| compound | symmetry | system | method | remark | result | observed |
|---|---|---|---|---|---|---|
| Hf₃Si₃N₈ | C2, No. 5 | +1% biaxial strain in the (001) plane | HSE06@PBE | - | calculated smallest direct gap 3.152 eV | - |
| monoclinic ScOF | - | +1% biaxial strain in the (001) plane | GGA-PBEsol | - | volume 11.4 Å³ per atom | unstrained ScOF (P21/c): volume = 11.46 Å³/atom (diffraction) |
| Mg2TaN3 | Cmce | - | PET-OMat-S (machine-learned potential) | - | lowest optical phonon at the zone centre (negative if imaginary) -168.5 cm⁻¹ | - |
| Cr₅Ir | P4/mmm, No. 123 | +3% biaxial strain in the (001) plane | GGA-PBEsol | doubtful | calculated band gap 0.00 eV | - |
| Zr₂Si₃C₅ | I4̄m2, No. 119 | - | MACE-MPA-0 (machine-learned potential) | - | formation energy -0.07 eV per atom | - |
| Pt₂P | P4/mmm, No. 123 | - | MACE-MPA-0 (machine-learned potential) | - | formation energy -0.15 eV per atom | - |
| CaPt₂AlSn | P4/nmm, No. 129 | - | AM05 | - | formation energy -0.80 eV per atom | - |
| NaAlSnPbO₆ | R3, No. 146 | - | HSE06 | - | calculated band gap 2.36 eV | - |
| PbGe₄O₉ | C2, No. 5 | +2.4% uniaxial strain along [100] | r²SCAN | - | volume 12.9 Å³ per atom | unstrained PbGe4O9 (C2): volume = 12.59 Å³/atom (diffraction) |
| Y2Ru2O7 | Fd-3m | - | mTASK | - | net magnetic moment 0.36 μB per atom | - |
| PbCd₂ZnSe₄ | Cm, No. 8 | +1.6% biaxial strain in the (010) plane, other dimensions held | MACE-MPA-0 (machine-learned potential) | - | energy relative to the unstrained cell 3.852 meV/atom; mean in-plane stress, positive in tension 1.226 GPa | - |
| 2H-Si | - | - | sX-LDA | - | calculated smallest direct gap 1.276 eV; hole mass (harmonic mean over directions) 0.253 m_e | Si (Fd-3m): smallest direct gap = 3.48 eV, hole mass = 0.49 m_e (300 K) |